Calculated properties

Calculations on a neutral C vacancy in GeSi6C (space group Pmm2) (32-atom cell, from the pure elements) with rev-vdW-DF2 (remark: doubtful: it includes the strain energy of another functional's geometry) yield an energy of formation of 0.47 eV.
Calculations on a (11-20)-oriented rhombohedral Mg2Au4AgAl surface (space group R-3m, No. 166) (11.4 Å thin film) with EAM (force field) yield a specific surface energy of 0.67 J/m².
Calculations on tetragonal CeCd3 (space group I4/mmm, No. 139) with r2SCAN yield a net magnetic moment μ of 0.27 μB/atom.
With PBEsol+U, we obtain for orthorhombic CaCu2O3 (space group Pmmn, No. 59) a D(E) averaged from about 0.4 eV below to about 0.4 eV above EF of 0.280 states/eV per atom.
Calculations on monoclinic In2Po5 (space group C2/m, No. 12) with PET-MAD-S 1.6+D3(BJ) (machine-learned potential) yield a bulk modulus K of 24 GPa.
With r2SCAN, we obtain for a Cu(Cr) center (12-fold site) in A15 Cr (1/32 substitution) a D(E) averaged from about 0.4 eV below to about 0.4 eV above EF of 0.769 states/eV per atom.
With r2SCAN, we obtain for tetragonal V2PdAu5 (space group I4/mmm, No. 139) a net magnetic moment μ of 0.83 μB/atom.
With HSE06, we obtain for Ge4Si (space group I41/amd) a calculated direct band gap of 0.941 eV. Experiment gives Si0.2Ge0.8 (hexagonal (lonsdaleite, 2H) random alloy, P63/mmc) a band gap of 0.57 eV (nanostructure, 4 K, photoluminescence).